Simulation summary

[r²SCAN+DMFT at 600 K with a fixed double counting] FeB (Cmcm, no. 63), double counting: fixed, kelvin: 600: magnetic ions' share of the states at the poorer edge of the gap by DMFT, taken as 0 if there is no gap or a wide band sets it = 0.00 %
[r²SCAN] Tl2RaGeTe4(110) surface (I-42m, no. 121): surface energy = 0.1 J/m²
[r²SCAN+rVV10] CuInZrTe4 (Pc): theoretical band gap = 0.2 eV
[r²SCAN] Cr5B4 (P6/mmm, no. 191): largest atomic moment = 1.71 μB, magnetisation = 0.29 T, size of the spin polarisation at Fermi level = 5 %, lead of parallel spins over the best other order = 54 meV per magnetic atom
[r²SCAN] Nb4ReZnSi9 (C2): formation energy = -0.4 eV per atom
[HSE] NaLi3Ca3B21AsF (P4/mmm): theoretical band gap = 0.0 eV
[r²SCAN] NaPbNdRhO6 (P21, no. 4) (remark: 4f moments left out): largest atomic moment = 0.59 μB, magnetisation = 0.00 T, size of the spin polarisation at Fermi level = 0.00 %, lead of parallel spins over the best other order = -4.1 meV per magnetic atom
[r²SCAN+rVV10] GeTa2O7 (Ibam, no. 72): theoretical least direct gap = 3.05 eV
[HSE] B3 MgSe: theoretical least direct gap = 3.67 eV [measured: band gap = 4.05 eV (zinc blende, 300 K)]
[PET-MAD, harmonic, on a structure that the potential relaxed and DFT didn't] Ge5Te3 (Cmcm): lowest optical phonon at Γ (negative if imaginary) by a learned potential = 13 cm⁻¹, highest phonon at Γ without the LO shift by a learned potential = 280 cm⁻¹, lowest phonon among the waves that double the cell (negative if imaginary) by a learned potential = 7 cm⁻¹, most imaginary phonon (negative, or 0 if there is none) by a learned potential = 0 cm⁻¹, top of the phonon spectrum by a learned potential = 280 cm⁻¹, mean phonon frequency by a learned potential = 145 cm⁻¹
[r²SCAN+U+rVV10] Fe2O2(OH)2·H2O (P21, no. 4): formation energy = -1.4 eV per atom
[r²SCAN] KTlBiF6 (Pc): theoretical band gap = 2.5 eV
[PBEsol+DMFT at 600 K with a fixed double counting, paramagnetic] Ca2TiVN4 (P4mm): paramagnet's gap by DMFT = 0.0 eV, mass enhancement by DMFT = 3.08, electronic heat capacity coefficient γ by DMFT, per formula unit = 26.4 mJ/(mol K²), largest instantaneous local moment along one axis by DMFT = 1.70 μB, paramagnet's largest lasting local moment along one axis by DMFT = 0.78 μB
[r²SCAN+rVV10] TaCo3CuAs4 (Pm, no. 6) (remark: the magnetic order is undecided): net magnetic moment = 0.1 μB per atom
[r²SCAN] Re3C (R-3m, no. 166): density = 19.06 g/cm³, energy above competing phases = 420 meV/atom, cohesive energy = 7.20 eV/atom, states at Fermi level = 0.77 per eV per atom
[r²SCAN] HfP2S6 (Fdd2, no. 43): shear modulus = 6 GPa, Young's modulus = 15 GPa
[r²SCAN] La3Ru7 (P63/mcm, no. 193): volume = 20 Å³ per atom
[r²SCAN+rVV10] VAu5BeSb3 (C2/m, no. 12): density = 11.95 g/cm³, energy above competing phases = 67 meV/atom, cohesive energy = 3.68 eV/atom, states at Fermi level = 0.32 per eV per atom
[r²SCAN+rVV10] SiO2 (Cmc21, no. 36): volume = 17 Å³ per atom [measured: volume = 16.90 Å³/atom (150 K, diffraction)]
[r²SCAN] Ti2Mn3Ge (P63/mmc, no. 194): bulk modulus = 96 GPa
[r²SCAN+rVV10] Ge4Te (Cmcm, no. 63): density = 5.41 g/cm³, energy above competing phases = 33 meV/atom, cohesive energy = 3.74 eV/atom, states at Fermi level = 0.08 per eV per atom
[r²SCAN] BaPd2Si2 (I4/mmm, no. 139): volume = 22 Å³ per atom
[r²SCAN] HfCo2Si2 (I4/mmm, no. 139), no spin: formation energy = -0.7 eV per atom
[r²SCAN] full-Heusler Mn2VSi: net magnetic moment = 0.2 μB per atom